{"formula": "(110) orthorhombic gallium(II) oxide surface", "sg": "Imm2, #44", "case": "11.5 Å thick layer", "xc": "PBEsol", "calculated bandgap [eV]": 0.00}
{"formula": "tetragonal ordered InSb2O4Br0.5Cl0.5", "sg": "I4/mmm, #139", "xc": "r2SCAN", "remark": "doubtful: the cell and its end members may not have kept one structure", "formation energy referenced to the P4/mmm phases of InSb2O4Br and InSb2O4Cl [meV per atom]": 1.805}
{"formula": "Ni7GaAs2", "sg": "I4/mmm", "xc": "r2SCAN", "a-axis length [angstrom]": 3.639, "lattice parameter c [angstrom]": 18.60}
{"formula": "monoclinic FeTa2S6", "sg": "C2/m, #12", "case": "neutral S vacancy (V(S)) (site 2 of 3), 27 atoms per supercell, pure elements as reference", "xc": "rVV10", "ΔE_f [eV]": 2.03}
{"formula": "CoPd2", "sg": "C2/m", "case": "(100) surface, 4.8 Å film", "xc": "PET-OMat-S (machine-learned potential)", "E_surf [J m-2]": 1.81}
{"formula": "Mg3Hf2TaN6", "sg": "C2/m", "case": "(100) surface, 13.3 Å film", "xc": "PBEsol", "DOS near E_F (about ±0.2 eV) [states/eV per atom]": 0.141}
{"formula": "tetragonal TiWPt2Si4", "sg": "P4/mmm, #123", "case": "neutral antisite Ti on the Pt sublattice (Ti(Pt)) (next to 2 Pt, 8 Si and 4 W), 32-atom host supercell", "xc": "r2SCAN-L", "DOS near E_F (about ±0.4 eV) [states/eV per atom]": 0.555}
{"formula": "La6As3BiSb2", "sg": "C2/m", "xc": "WC", "DOS near E_F (about ±0.4 eV) [states/eV per atom]": 0.194}
{"formula": "ZrNH", "sg": "F-43m", "case": "(110) surface, 7.0 Å film", "xc": "PET-MAD-S 1.6 (machine-learned potential)", "E_surf [J m-2]": 1.53}
{"formula": "tetragonal PbZnO2", "sg": "P4mm, #99", "xc": "r2SCAN+rVV10", "a-axis length [angstrom]": 3.972, "lattice parameter c [angstrom]": 13.05, "ρ_calc [g/cm3]": 7.371, "average nearest-neighbor distance ⟨d_NN⟩ [angstrom]": 2.137, "average layer spacing d_avg [angstrom]": 13.05}
{"formula": "triclinic Pt3Pd7", "sg": "P-1, #2", "case": "substitutional Ag impurity at the Pd site (Ag(Pd)) (site 1 of 4), 1 of 21 replaced", "xc": "r2SCAN", "DOS near E_F (about ±0.4 eV) [states/eV per atom]": 1.522}
{"formula": "tetragonal SrCo2Sb2", "sg": "I4/mmm, #139", "xc": "HSE06", "DOS near E_F (about ±0.2 eV) [states/eV per atom]": 0.336, "DOS spin polarization near E_F [%]": -34.45, "largest local spin magnetic moment μ_spin [μ_B]": 1.792}
{"formula": "monoclinic PdN2O6", "sg": "P21/c, #14", "case": "two-dimensional crystal, 2-layer", "xc": "r2SCAN+rVV10", "cleavage energy E_cl [J m-2]": 0.39}
{"formula": "ordered Cs0.8K0.2H", "case": "(11-20) slab, roughly 9 angstroms thick, using the ordered phase's crystallographic axes", "xc": "r2SCAN", "calculated bandgap [eV]": 2.68}
{"formula": "Sr2Sb", "sg": "I4/mmm", "case": "Sn substituting for Sb, 1 in 10", "xc": "N12", "net spin magnetic moment per cell [μ_B]": 0.999, "largest local spin magnetic moment μ_spin [μ_B]": 0.015}
{"formula": "monoclinic ordered In0.5Al0.5P", "sg": "Pm, #6", "case": "substitutional Cd impurity at the In site (Cd(In)) (site 3 of 3), 1 of 6 replaced", "xc": "HSE06", "calculated max. energy gap near E_F [eV]": 1.946, "calculated energy separation between the highest filled and lowest empty states [eV]": 0.000, "experiment": "In0.5Al0.5P (alloy, F-43m): smallest direct gap 2.69 eV (film, 5 K)"}